DFT results

1. WTe2 (tungsten ditelluride), sheet, +1.5% uniaxial strain along a shortest lattice vector: SCAN theoretical E_g^dir 1.126 eV
2. GaAl3O6 (R3), +4.5% shear strain between [11-20] and [1-100]: HSE06@PBE theoretical E_g^dir 6.602 eV; vs experiment: GaAl3O6 (alloy, R-3c): band gap = 7.88 eV (film, XPS energy-loss onset)